Calculated properties

RPBE run on fluorite CdF2 in Fm-3m (remark: without LO-TO splitting) finished: ω_max(Γ) = 268 cm^-1; vs observed: highest zone-centre phonon 315 cm⁻¹ (300 K, Raman scattering)
r²SCAN+rVV10 run on orthorhombic Br2Ca finished: volume per atom = 32.1 Å³ per atom; vs observed: volume 32.74 Å³/atom (diffraction)
r2SCAN run on α-LiO4PZn finished: volume per atom = 11.9 Å³ per atom; vs observed: volume 11.97 Å³/atom (diffraction)
r²SCANh run on CdI2-type I2Mg in P-3m1, no. 164 finished: calculated Eg = 4.80 eV